Computed values

monoclinic sodium metastannate (C2/c) was studied in HSE06, where its calculated smallest direct band-gap energy Eg,dir equals 4.45 eV, its calculated energy gap including spin-orbit interaction equals 4.40 eV, its calculated density equals 4.88 g/cm³ and its energy above the convex hull of competing phases equals -91 meV per atom. When it is measured, the band gap is 4.2 eV (powder, diffuse reflectance at room temperature).
Within r²SCAN, a neutral Lu vacancy in LuInO3 (Ibca) (Lu-rich) is found to have a formation enthalpy of 13.49 eV.
orthorhombic erbium monosilicide (Pnma) was studied in r²SCAN, where its formation enthalpy equals -0.90 eV atom⁻¹.
Within r²SCAN, pyrochlore-type scandium disilicate is found to have a shear modulus of elasticity of 165 GPa and a tensile modulus of 410 GPa. Experiment gives Sc2Si2O7 (beta (type C), C2/m) a Young's modulus of 229 GPa (ceramic, 300 K, nanoindentation).
rhombohedral RbKSrNb6Cl18 (R3) was studied in HSE06, where its total magnetic moment per atom equals 0.00 μB/atom.
Within r²SCAN, a neutral missing nitrogen atom (v_N) in rhombohedral CaZrN2 (R-3m) (N-rich regime) is found to have a formation enthalpy of 3.14 eV.
The (001) face of triclinic Pb2HgO2(SO4) (P-1) was studied in r²SCAN, where its ionization potential equals 6.51 eV.
Within r²SCAN, monoclinic BWO (C2/m) is found to have a calculated density of 9.31 g/cm³, an energy above the convex hull of competing phases of 22 meV per atom and an atomization energy per atom of 5.11 eV atom⁻¹. When Bi2WO6 (Pca21) is measured, the density is 9.5 g/cm³.
The (111) surface of Hf2N (P42/mnm) was studied in PBEsol, where its work function φ equals 4.07 eV.
Within r²SCAN, a neutral missing nitrogen atom (v_N) in tetragonal Y4TiN5 (I4) is found to have a change in total supercell magnetisation on introducing a vacancy of 0.00 Bohr magnetons.
cubic CoPt3 (Pm-3m) was studied in r²SCAN, where its bulk modulus B0 equals 243 GPa.
rhombohedral La6HfO12 (R-3) was studied in r²SCAN, where its particle elongation (Gibbs–Wulff construction) equals 1, its flatness of the equilibrium crystal shape equals 1.05, its area fraction of the dominant facet family in the Wulff shape equals 51 %, its Wulff-averaged surface energy equals 0.61 J/m2, its formation energy at a particle size of 5 nm equals -3.380 eV atom⁻¹ and its equilibrium morphology sphericity equals 0.89.